First-principles data

GGA-PBE predicts that L11 CoPt has a net spin moment of 1.1 μB/atom. Experimentally, CoPt (L1_0, P4/mmm) has a saturation moment per atom of 0.95 μB (sample only partially ordered, neutron diffraction).
LDA predicts that MnFe4Co3 intermetallic [Pm, monoclinic] (ε_[001] = -1%, uniaxial) has a net spin moment of 2.0 μB/atom.
PW91 gives kalininite (zinc thiochromite) a net spin moment of 0.9 μB/atom. Experimentally, ZnCr2S4 (Fd-3m) has a saturation moment per atom of 0.8571 μB (single crystal, in a saturating field, 1.5 K, pulsed-field magnetisation).
GGA-PBEsol predicts that B2 cobalt monosilicide (under an applied pressure of 1.5 GPa) has a net spin moment of 0.2 μB/atom.
LDA gives Co3 Ge1 Hf3 Si2 [P-6, hexagonal] a net spin moment of 0.0 μB/atom.
r²SCAN predicts that ordered Ru2Ge0.5Si0.5 [P-6m2, hexagonal] has a net spin moment of 0.4 μB/atom.
GGA-PBE gives cobalt nickel silicide (CoNiSi) [P3m1, trigonal] (in the PtNiSi lattice) a net spin moment of 0.2 μB/atom.
GGA-PBE gives MnFePtNi intermetallic [Pmm2, orthorhombic] ((010) plane strained biaxially by +3%, remaining dimensions unchanged) (remark: doubtful) a net spin moment of 0.0 μB/atom.
LDA (VWN) predicts that chromium vanadium sulfide (CrVS4) [P-6m2, hexagonal] ((0001) plane strained biaxially by +1.5%, remaining dimensions unchanged) has a net spin moment of 0.0 μB/atom.
HSEsol predicts that Ba1 Mn1 O6 Sr1 W1 [F-43m, cubic] has a net spin moment of 0.5 μB/atom.
GGA-PBEsol predicts that iron gold oxide (Fe3Au3O8) [R32, rhombohedral] has a net spin moment of 0.6 μB/atom.
GGA-PBEsol predicts that molybdenum rhenium telluride (MoReTe4) [P-6m2, hexagonal] has a net spin moment of 0.1 μB/atom.
LDA predicts that TiIrCoAl intermetallic [Pmmm, orthorhombic] has a net spin moment of 0.1 μB/atom.
PBE+U predicts that copper manganese nickel fluoride (Cu2MnNiF7) [Imma, orthorhombic] has a net spin moment of 0.7 μB/atom.
GGA-PBEsol predicts that Co7 Ge1 Si1 [P3m1, trigonal] has a net spin moment of 1.0 μB/atom.
RPBE gives vanadium platinum selenide (VPtSe4) [C2/m, monoclinic] (biaxially strained by -2.4% in the (100) plane) a net spin moment of 0.2 μB/atom.
SCAN gives TiVO4 [I-4m2] (started as Imm2) a net spin moment of 0.2 μB/atom.
HSE06 predicts that TaWCrN3 [P3m1] has a net spin moment of 0.3 μB/atom.
r²SCAN gives cesium manganese tungsten oxide (Cs2MnW3O12) [R-3m, rhombohedral] a net spin moment of 0.2 μB/atom.
MS2 predicts that NiAs-type CrTe [P63/mmc] (remark: not the ground state) has a net spin moment of 0.0 μB/atom. In the lab, CrTe (P63/mmc) shows a saturation moment per atom of 1.25 μB (0 K).
GGA-PBE predicts that bismuth iron aluminum oxide (Bi2FeAlO6) [P4/mmm, tetragonal] (remark: doubtful) has a net spin moment of 0.2 μB/atom.
r2SCAN+rVV10 predicts that barium iron molybdenum selenide (Ba2FeMoSe6) [I4/m, tetragonal] (under an applied pressure of 1.5 GPa) has a net spin moment of 0.5 μB/atom.
r²SCAN predicts that MnCoPdNi intermetallic [Pmmm, orthorhombic] has a net spin moment of 1.6 μB/atom.
r²SCAN gives Co1 Na1 O4 Si1 [Pnma, orthorhombic] a net spin moment of 0.0 μB/atom.